## ordered Cd₀.₅Hg₀.₅Te₀.₇₅S₀.₂₅ [P1, triclinic]
DFT-PBEsol results
remark: doubtful: it relaxed to a cell whose proportions differ from the given one's by over 8%
volume: 32 Å³ per atom

## Sc2CuGaO5 [P3m1]
TPSSh results
remark: doubtful: the run may have ended in a false, metastable or unconverged electronic or spin state
calculated smallest direct gap: 0.273 eV

## Y2CoWO6 [R-3]
DFT-HSE06 results
remark: doubtful: it includes the strain energy of another functional's geometry
energy of formation: -2.5 eV per atom

## Y₃ScGa₂Se₆ [Cm, monoclinic], +1.6% biaxial strain parallel to (100)
DFT-HSE06 results
density of states within about 0.4 eV of the Fermi level: 0.399 states/eV per atom
energy relative to the unstrained cell: 3.858 meV/atom
mean in-plane stress, positive in tension: 1.578 GPa

## Ta₅Mn [Cmmm, orthorhombic], -3% biaxial strain parallel to (001)
DFT-PBEsol results
density of states within about 0.2 eV of the Fermi level: 0.972 states/eV per atom
energy relative to the unstrained cell: 30.01 meV/atom
mean in-plane stress, positive in tension: -10.20 GPa

## Li₂InScSSe₃ [P1, triclinic]
PET-OMat-S (machine-learned potential) results
volume: 26 Å³ per atom

## WMo₂Te₆ [C2/m, monoclinic], +2.4% biaxial strain parallel to (001)
DFT-HSE06 results
calculated band gap: 0.0 eV

## Rb3NbO8 [I-42m]
DFT-HSE06 results
lattice constant a: 7.117 Å
lattice constant c: 8.177 Å
density: 3.827 g/cm³
mean distance to the nearest neighbour: 1.857 Å
experimental value: a = 7.061, c = 8.063 Å (single crystal, single-crystal X-ray diffraction)